First-principles data

cubic YPtSn (F-43m, cubic)
functional: DFT (r2SCAN)
D(E) averaged from about 0.2 eV below to about 0.2 eV above E$_F$: 0.963 states/eV per atom
avg. Fermi velocity v$_F$: 3.342 10⁵ m/s
arithmetic mean of the Voigt and Reuss shear moduli: 35.78 GPa
VRH Young's modulus: 96.11 GPa
C11: 166.4 GPa
C12: 70.03 GPa

monoclinic Na$_2$LaScTe$_4$ (P2/m, monoclinic), constrained to the Na$_2$YScTe$_4$ lattice
functional: mBEEF
theoretical bandgap: 1.37 eV

rhombohedral Mo$_3$Co$_2$Cu$_3$ (R32, rhombohedral), constrained to the Mo$_3$Rh$_2$Cu$_3$ lattice
functional: DFT (LDA)
magnetization M: 0.04 μB/atom

InB4P4Sb (R3m)
functional: DFT-PBEsol
atomic volume: 15.3 Å3/atom

hexagonal La$_6$CuAuAl$_6$Si$_4$ (P-62m, hexagonal)
functional: TM
D(E) averaged from about 0.4 eV below to about 0.4 eV above E$_F$: 0.464 states/eV per atom

rhombohedral MnB$_2$GeO$_6$ (R-3, rhombohedral), nonmagnetic calculation
functional: r2SCAN+rVV10
theoretical bandgap: 0.00 eV

tetragonal FeNiPt$_6$ (I4/mmm, tetragonal)
functional: DFT-PBEsol
E$_f$: -0.12 eV atom⁻¹

rhombohedral CrFeCo$_4$Al$_2$ (R-3m, rhombohedral)
functional: DFT (r2SCAN)
E$_f$: -0.31 eV atom⁻¹

trigonal Mo$_2$IrO$_6$ (P-3m1, trigonal), P = 10 GPa
functional: DFT (r2SCAN)
remark: not the ground state
theoretical bandgap: 0.00 eV

monoclinic SnF$_4$ (C2/c, monoclinic)
functional: B3LYP
theoretical bandgap: 5.07 eV

trigonal Cs$_2$PdNiH$_6$ (P-3m1, trigonal)
functional: hybrid DFT (HSE06)
C13: 6.62 GPa
C33: 119.8 GPa
C44: 3.35 GPa
ν (Hill average): 0.319
polycrystalline longitudinal sound velocity: 2.917 km/s
aggregate shear-wave velocity V$_S$: 1.504 km/s

orthorhombic Li$_2$InBS$_4$ (Aem2, orthorhombic)
functional: hybrid DFT (HSE06)
theoretical bandgap: 3.31 eV

orthorhombic CoIn$_2$ (Fddd, orthorhombic), P = 2.5 GPa
functional: DFT-PBEsol
D(E) averaged from about 0.4 eV below to about 0.4 eV above E$_F$: 0.923 states/eV per atom

tetragonal HfPt$_8$ (I4/mmm, tetragonal)
functional: BEEF-vdW
atomic volume: 16.2 Å3/atom

rhombohedral CuGeSe$_2$ (R-3m, rhombohedral), constrained to the SnGeSe$_2$ lattice
functional: DFT-PBEsol
D(E) averaged from about 0.2 eV below to about 0.2 eV above E$_F$: 0.245 states/eV per atom

AgCu2GaTe4 (I-42m), -1% biaxial strain in the (001) plane
functional: AM05
D(E) averaged from about 0.2 eV below to about 0.2 eV above E$_F$: 0.630 states/eV per atom

tetragonal PbHgSe$_2$ (I-42d, tetragonal), constrained to the CdHgSe$_2$ lattice
functional: hybrid DFT (HSE06)
theoretical bandgap: 1.52 eV

monoclinic BiCrBr$_6$ (C2, monoclinic)
functional: DFT (LDA)
magnetization M: 0.38 μB/atom

orthorhombic Ca$_3$GeO (Imma, orthorhombic), ε_[100] = -1%, uniaxial
functional: DFT-PBEsol
atomic volume: 20.3 Å3/atom
experiment: unstrained Ca3GeO (Pm-3m): volume = 21.14 Å³/atom (diffraction)

InGaAlN3 (Pmm2), Pmm2 order with 20% unlike pairs
functional: DFT (r2SCAN)
ΔE relative to the Pmm2 ordered structure (60% unlike pairs): 4.334 meV per atom

monoclinic C$_2$H$_6$Hg (P2$_1$/c, monoclinic)
functional: HSE06+D3(BJ)
theoretical minimum direct band gap: 5.272 eV

tetragonal Ag$_6$HgGa (P4/mmm, tetragonal)
functional: hybrid DFT (HSE06)
remark: without LO-TO splitting
ω$_{max}$(Γ): 149 cm-1

Cu4MnTe4 (I-42m)
functional: DFT-PBEsol
E$_f$: -0.04 eV atom⁻¹

tetragonal La$_8$AsP$_3$Sb$_4$ (I4/mmm, tetragonal)
functional: WC
remark: doubtful: it includes the strain energy of another functional's geometry
E$_f$: -1.33 eV atom⁻¹